Calculated properties

formula & space group & system & theory & free-carrier plasma frequency ωp [eV] & expt. \\
\hline
rhombohedral Ga2Li & R-3m & - & r2SCAN, from the optical spectrum & 6.06 & - \\
Bi7Ga2O11 & Aem2 & wavelength: 555, thickness: 200 & r2SCAN, from the optical spectrum & 2.41 & - \\
Ca2LaY5Te8 & R-3m & - & r2SCAN+rVV10, from the optical spectrum & 2.77 & - \\
K3AgAu3 & Cmcm & - & r2SCAN, from the optical spectrum & 3.68 & - \\
trigonal Bi6Ba5O18 & P321 & - & r2SCAN, from the optical spectrum & 3.61 & - \\
Ca2Th4P5 & I4/mmm & - & r2SCAN, from the optical spectrum & 3.65 & - \\
orthorhombic AlNiSi & Cmce & - & r2SCAN, from the optical spectrum & 5.98 & - \\
cubic In3O4 & Fd-3m & - & r2SCAN+rVV10, from the optical spectrum & 3.10 & - \\
monoclinic Ir2RhNi2 & C2/m & - & r2SCAN, from the optical spectrum & 4.13 & - \\
C54-TiSi2 & - & - & r2SCAN, from the optical spectrum & 5.32 & plasma energy = 4.2 eV (Drude fit to optical constants) \\
Li2MgGe3 & Cmcm & wavelength: 633, thickness: 10 & r2SCAN, from the optical spectrum & 4.91 & - \\
rhombohedral VMg3O2N2 & R-3m & - & r2SCAN, from the optical spectrum & 0.92 & - \\
trigonal ZrHfCaN3 & P-3m1 & - & r2SCAN, from the optical spectrum & 4.29 & - \\
orthorhombic PdHo2Ge6 & Amm2 & - & r2SCAN, from the optical spectrum & 4.15 & - \\
Y2NS & R-3m & - & r2SCAN, from the optical spectrum & 4.50 & - \\
La2Nb12W3O37 & C2/m & wavelength: 633, thickness: 10 & PBEsol, from the optical spectrum & 2.13 & - \\
cubic Au4LiNa & F-43m & - & r2SCAN, from the optical spectrum & 5.92 & - \\
rhombohedral Ni8CaF24 & R32 & wavelength: 555, thickness: 200 & r2SCAN, from the optical spectrum & 1.76 & - \\
cubic Bi2BaCsO6 & Fm-3m & - & r2SCAN+rVV10, from the optical spectrum & 3.86 & - \\
Cu7Ge2 & P-62m & - & r2SCAN, from the optical spectrum & 6.16 & - \\
cubic Be2Au & Fd-3m & wavelength: 633, thickness: 10 & r2SCAN, from the optical spectrum & 6.22 & - \\
BaAg2 & P6/mmm & - & r2SCAN, from the optical spectrum & 4.07 & - \\
rhombohedral Mg13GeO12 & R-3m & - & r2SCAN, from the optical spectrum & 3.25 & - \\
cubic Ni4Co25 & I-43m & - & r2SCAN, from the optical spectrum & 5.06 & - \\